With anisotropic Eliashberg theory in r2SCAN, we obtain for hexagonal ScBC (space group P6$_{3}$/mmc, No. 194) an anisotropic Eliashberg T$_{c}$ (r2SCAN) of 0.0 K. Calculations on LaMoO3 (space group Pnma) (temperature: 300) with r2SCAN+U yield a r2SCAN+U BTE 4ph share of heat-carrying phonon scattering at T = 300 K of 8.0 % and a r2SCAN+U BTE phonon MFP at 50% thermal conductivity accumulation at 300 K of 46.0 nm. Calculations on orthorhombic cobalt dititanate (space group Cmcm, No. 63) with GGA-PBEsol yield a density ρ of 4.36 g cm⁻³ and a decomposition energy ΔE$_{d}$ (compound minus competing phases) of 82 meV atom⁻¹. With Boltzmann equation in r2SCAN+U, we obtain for orthorhombic WMoO$_{4}$ (space group Cmmm, No. 65) an average frequency-normalised phonon broadening at 300 K at the r2SCAN+U level of 0.9 %. Calculations on Cr3SiB4 (space group Pmmm) with r2SCAN meta-GGA yield an incompressibility of 273 GPa. With HSE06 hybrid DFT, we obtain for cubic Ba$_{2}$SmSbO$_{6}$ (space group Fm$\bar{3}$m, No. 225) a V/N of 15 Å³/atom. As measured, Ba2SmSbO6 (Fm-3m) has a volume of 15.37 Å³/atom (diffraction). Calculations on tetragonal Zr$_{3}$SiO$_{8}$ (space group I$\bar{4}$2m, No. 121) with r2SCAN meta-GGA yield an electron effective mass of 1.89 m_e. With r2SCAN with the gap of HSE06, with independent particles, we obtain for monoclinic ZrSi$_{2}$O$_{6}$ (space group C2/c, No. 15) a largest principal refractive index in the long-wavelength limit of 1.70 and an E$_{0}$ (Wemple-DiDomenico model) of 11.2 eV. Calculations on monoclinic Ca$_{2}$MnSbO$_{6}$ (space group C2/m, No. 12) with r2SCAN+U yield an incompressibility of 150 GPa. With r2SCAN meta-GGA, we obtain for tetragonal In$_{2}$AsP (space group P$\bar{4}$m2, No. 115) a V/N of 27 Å³/atom. Calculations on Ac2ZnO2 (space group I4/mmm) with r2SCAN meta-GGA yield a V/N of 25 Å³/atom. Calculations on orthorhombic dithorium oxide phosphate (space group Cmce, No. 64) with a photodiode's simulation (drift-diffusion, with HSE06's gap and AMSET on r2SCAN's bands) (remark: for evenly absorbed light, since the calculation absorbs none) yield a photodiode 3 dB bandwidth of 0.15 GHz and a photodiode saturation current density of 52.0 A/cm². With r2SCAN meta-GGA, we obtain for La3Co4Si4 (space group I-43m) a site magnetic moment (max.) of 0.96 μB, a μ$_{0M}$ of 0.00 T, an unsigned degree of spin polarisation at E$_{F}$ of 0.00 % and an energy gain of the FM state over the most stable alternative spin configuration of -55 meV per magnetic atom. Calculations on triclinic scandium pyrosilicate (space group P$\bar{1}$, No. 2) with r2SCAN meta-GGA (remark: with a line 87% as strong at 192 cm⁻¹) yield a phonon frequency ω of the strongest Raman-active mode with 120 < ω < 400 cm⁻¹ of 390 cm⁻¹. Calculations on monoclinic double perovskite strontium yttrium niobate with Boltzmann equation in r2SCAN yield a Wigner coherence term as a fraction of the total lattice thermal conductivity at 300 K (r2SCAN, Boltzmann transport) of 18.00 %, a r2SCAN Boltzmann-transport lattice thermal conductivity anisotropy (highest/lowest direction) at 300 K of 1.11, a 300 K lattice thermal conductivity (LTC) in the lowest-κ direction from r2SCAN Boltzmann transport calculations of 2.72 W/m-K, a mean relative phonon linewidth at 300 K (BTE, r2SCAN) of 3.40 % and a r²SCAN-calculated mean κ$_{ph}$ at 300 K of 2.84 W/m-K. Calculations on the (103) face of tetragonal YCuSb$_{2}$ (space group P4/nmm, No. 129) with r2SCAN meta-GGA yield a surface energy of 0.7 J m⁻². Calculations on tetragonal Sc$_{2}$Mo (space group P4/nmm, No. 129) (wavelength: 633, thickness: 10) with GGA-PBEsol yield a mean absorption cross section per unit volume of a small sphere in water at wavelengths from 400 to 700 nm of 14.2 μm² per μm³, a mean absorption cross section per unit volume of a small sphere in water at wavelengths from 700 to 1350 nm of 4.9 μm² per μm³ and an average interband ε$_{2}$ from 800 to 2500 nm of 51.3. Calculations on the (10-5) surface of Rb4NaTa5O15 (space group Pm) with r2SCAN meta-GGA yield a surface energy of 0.8 J m⁻². With r2SCAN+rVV10, we obtain for orthorhombic In$_{5}$As$_{3}$Se$_{3}$ (space group Pmm2, No. 25) a formation energy of -0.5 eV/atom. With r2SCAN meta-GGA, we obtain for the (101) surface of Y2Rh3Ga5 (space group Ibam) a work function of 4.0 eV. With r2SCAN+D4, we obtain for trigonal WTeSe (space group P$\bar{3}$m1, No. 164) a formation energy of -0.3 eV/atom. Calculations on Sc3ZrN4 (space group Cmmm) with r2SCAN meta-GGA yield a formation energy of -2.2 eV/atom. With r2SCAN+rVV10, we obtain for the (130) face of orthorhombic ruthenium tetracarbonyl (space group Ibam, No. 72) a surface energy of 0.1 J m⁻². Calculations on the (10$\bar{1}$0) face of hexagonal MnAl$_{2}$Si (space group P6$_{3}$/mmc, No. 194) with r2SCAN meta-GGA yield a work function of 4.5 eV. With r2SCAN+rVV10, we obtain for the (310) face of tetragonal Sc$_{5}$GaTe$_{4}$ (space group I4/m, No. 87) a surface energy of 0.7 J m⁻². With r2SCAN, from the optical spectrum, we obtain for tetragonal Tb$_{2}$MgGe$_{2}$ (space group P4/mbm, No. 127) a plasma frequency of the Drude term of 2.68 eV. With r2SCAN meta-GGA, we obtain for hexagonal BaW$_{4}$O$_{12}$ (space group P6/mmm, No. 191) a density ρ of 7.33 g cm⁻³, a decomposition energy ΔE$_{d}$ (compound minus competing phases) of 30 meV atom⁻¹, an E$_{coh}$ per atom of 6.47 eV/atom and a DOS(E$_{F}$) of 0.21 per eV per atom. Calculations on orthorhombic barium perchlorate (space group Fddd, No. 70) with r2SCAN meta-GGA yield a net spin moment of 0.0 μB/atom. Calculations on the (103) face of tetragonal MnCo$_{2}$Ga$_{3}$ (space group P4/mmm, No. 123) with r2SCAN meta-GGA yield a work function of 4.7 eV. Calculations on the (111) surface of Rb2N2Cl (space group C2/m) with r2SCAN+rVV10 yield a surface energy of 0.2 J m⁻². Calculations on GdCuO2 (space group R-3m) (temperature: 300, mass of: Gd, mass: 55.9) with Boltzmann equation in r2SCAN+U, with Gd's mass set to 55.9 (remark: without scattering by spins) yield a b-axis lattice thermal conductivity κ$_{l}$ at T = 300 K from Boltzmann transport theory in r2SCAN+U, with one element assigned a different mass of 17.41 W/m-K and a r²SCAN+U Boltzmann transport lattice thermal conductivity κ$_{lat}$ along c at 300 K with one element assigned a different mass of 22.72 W/m-K. With r2SCAN meta-GGA, we obtain for inverse perovskite Sr$_{3}$GeO (space group Pnma, No. 62) an a-axis lattice thermal conductivity at 300 K (r2SCAN, phonon BTE) of 1.93 W/m-K, a phonon thermal conductivity along b at 300 K from r²SCAN Boltzmann transport calculations of 2.01 W/m-K, a c-axis κ$_{lat}$ at 300 K from first-principles Boltzmann transport (r²SCAN) of 2.08 W/m-K, a mean free path above which phonons carry half of the heat at 300 K (Boltzmann transport, r²SCAN) of 9.2 nm, an average lattice thermal conductivity κ$_{L}$ at 300 K without isotope scattering (Boltzmann transport equation, r2SCAN) of 2.02 W/m-K and a fractional four-phonon contribution to the inverse lifetime of heat-carrying phonons at 300 K from Boltzmann transport theory at the r2SCAN level of 12.3 %.